Calculated properties

DFT (r2SCAN) run on TiTaB4 (P6/mmm) finished: bulk elastic modulus = 288 GPa
DFT (r2SCAN) run on Co3 Mn5 (No. 123) finished: bulk elastic modulus = 137 GPa
DFT (r2SCAN) run on Zr6ZnGa (Fm-3m) finished: bulk elastic modulus = 100 GPa
DFT (r2SCAN) run on Hf3 N4 Sc2 (No. 164) finished: bulk elastic modulus = 184 GPa
DFT (r2SCAN) run on Dy2 Ru1 Th1 (No. 62) finished: bulk elastic modulus = 62 GPa
DFT (r2SCAN) run on hexagonal Laves phase TiFe2 finished: bulk elastic modulus = 146 GPa; vs lab value: bulk modulus = 193 GPa (powder, energy-dispersive XRD in diamond anvil cell)
r2SCAN+U run on sodium cobalt pyrophosphate (Na2CoP2O7) (No. 113) finished: bulk elastic modulus = 56 GPa
DFT (r2SCAN) run on B6 Co21 Ga2 (No. 225) finished: bulk elastic modulus = 238 GPa
DFT (r2SCAN) run on Cu1 Ga3 La1 (No. 107) finished: bulk elastic modulus = 87 GPa
DFT (r2SCAN) run on Hf3P2 (Pnma) finished: bulk elastic modulus = 159 GPa
r2SCAN+rVV10 run on ordered MoSe0.5S1.5 (No. 156) finished: bulk elastic modulus = 56 GPa
DFT (r2SCAN) run on yttrium pyrogermanate (Y2Ge2O7) (No. 2) finished: bulk elastic modulus = 126 GPa
DFT (r2SCAN) run on vanadium pentoxide (V2O5) (No. 62) finished: bulk elastic modulus = 38 GPa; vs lab value: V2O5 (Pmmn): bulk modulus = 50 GPa
r2SCAN+rVV10 run on Bi2MoO6 (Pca21) finished: bulk elastic modulus = 59 GPa
DFT (r2SCAN) run on Au6 Pd12 Sn1 (No. 148) finished: bulk elastic modulus = 172 GPa
r2SCAN+U run on Cu1 Mn2 O5 (No. 15) finished: bulk elastic modulus = 193 GPa
r2SCAN+rVV10 run on Sc5ZrN4 (C2/m) finished: bulk elastic modulus = 153 GPa
r2SCAN+rVV10 run on Li3GdI3Br3 (R3) finished: bulk elastic modulus = 23 GPa
r2SCAN+rVV10 run on In5 Sn6 (No. 12) finished: bulk elastic modulus = 48 GPa
DFT-PBEsol run on Mn3InN (Pm-3m) finished: bulk elastic modulus = 190 GPa
r2SCAN+rVV10 run on Ge1 K1 N1 O1 (No. 29) finished: bulk elastic modulus = 87 GPa
DFT (r2SCAN) run on As3 Ge3 Rb1 (No. 62) finished: bulk elastic modulus = 15 GPa
r2SCAN+rVV10 run on P1 S4 Y5 (No. 87) finished: bulk elastic modulus = 100 GPa
r2SCAN+U run on Mg2FeAlTi2(PO4)6 (R3) finished: bulk elastic modulus = 141 GPa
DFT (r2SCAN) run on Fe4 O9 Ti2 (No. 9) finished: bulk elastic modulus = 197 GPa
DFT (r2SCAN) run on Gd5 Pd2 Sb1 (No. 140) finished: bulk elastic modulus = 61 GPa
DFT (r2SCAN) run on Ir1 O6 Y2 (No. 14) finished: bulk elastic modulus = 68 GPa
DFT (r2SCAN) run on Ru5Ir7 (Cm) finished: bulk elastic modulus = 363 GPa
DFT (r2SCAN) run on Mn7 O12 Sr1 (No. 204) finished: bulk elastic modulus = 209 GPa
DFT (r2SCAN) run on sodium bismuth titanate (NaBiTi2O6) (No. 146) finished: bulk elastic modulus = 120 GPa
r2SCAN+rVV10 run on Ag3 Bi1 Te3 (No. 148) finished: bulk elastic modulus = 39 GPa
r2SCAN+rVV10 run on ordered ZnSnSb1.5P0.5 (No. 5) finished: bulk elastic modulus = 55 GPa